How well do first-principles methods describe B33 ZrNi (Cmcm)?

Cohesive energy. Calculations give 5.9 eV/atom with r2SCAN+rVV10, 5.54 eV/atom with RPA, on the r2SCAN structure, 5.54 eV/atom with the RPA on formation and cohesion (on r2SCAN's orbitals), 5.95 eV/atom with PBE and 5.63 eV/atom with r2SCAN. Experiment gives 5.88 eV per atom (B33 (CrB type)).

Formation energy. Calculations give -0.441 eV/atom with MS2, -0.476 eV/atom with PBE+D3, -0.487 eV/atom with LDA, -0.43 eV/atom with SevenNet-0 (machine-learned potential), -0.476 eV/atom with PBEsol, -0.445 eV/atom with HSE06, -0.488 eV/atom with vdW-DF-cx, -0.454 eV/atom with MACE-MPA-0 (a learned potential that was trained on PBE), at its own relaxed structure and not DFT's, -0.537 eV/atom with BLYP, -0.448 eV/atom with PBE0, -0.475 eV/atom with PBE, -0.454 eV/atom with MACE-MPA-0 (machine-learned potential), -0.469 eV/atom with revPBE and -0.456 eV/atom with r2SCAN. Experiment gives -101 kJ/mol, or -0.5234 eV/atom (formation enthalpy, 298 K, direct synthesis calorimetry), -101 kJ/mol, or -0.523 eV per atom (formation enthalpy, give or take 0.016, by direct synthesis calorimetry) and -97.1 kJ/mol, or -0.503 eV/atom (formation enthalpy, powder, calorimetry).

Debye temperature. Calculations give 293 K with HSE06, 281 K with BLYP, 298 K with HSEsol, 275 K with vdW-DF2, 287 K with AM05, 293 K with r2SCAN, 293 K with r2SCAN+D4, 307 K with B3LYP, 315 K with MS2, 291 K with LDA, 301 K with r2SCANh, 297.5 K with PET-OMAD-S (machine-learned potential), 284 K with revPBE and 287 K with PBE. In the lab it is 270 K (CrB type).

Melting point. Calculations give 1529 K with r2SCAN and 1499 K with PBEsol. Measurements give 1533 K (B33 (CrB type)) and 1513 K (solidus and liquidus determinations).

Band gap. Calculations give 0.00 eV with PBE, 0.00 eV with PBEsol, 0.00 eV with PW91, 0.00 eV with PBEsol+SOC, 0.00 eV with SCAN, 0.00 eV with LDA, 0.00 eV with r2SCAN+rVV10, 0.00 eV with r2SCAN and 0.00 eV with revPBE. Measurements give 0 eV (CrB type, a metal, no gap).

Volume. Calculations give 16.69 Å³/atom with PET-OMat (a learned potential that was trained on PBE), at its own relaxed structure and not DFT's, 16.49 Å³/atom with rev-vdW-DF2, 16.15 Å³/atom with PBEsol, 15.64 Å³/atom with LDA, 16.44 Å³/atom with HSE06, 16.43 Å³/atom with PBE0, 16.54 Å³/atom with r2SCAN, 17.07 Å³/atom with rVV10, 16.79 Å³/atom with SevenNet-0 (machine-learned potential), 16.45 Å³/atom with r2SCAN+D4, 16.55 Å³/atom with PET-OMATPES (a learned potential that was trained on r2SCAN), at its own relaxed structure and not DFT's, 16.96 Å³/atom with BEEF-vdW, 17.85 Å³/atom with vdW-DF2 and 16.8 Å³/atom with PBE. In the lab it is 16.65 Å³/atom (diffraction).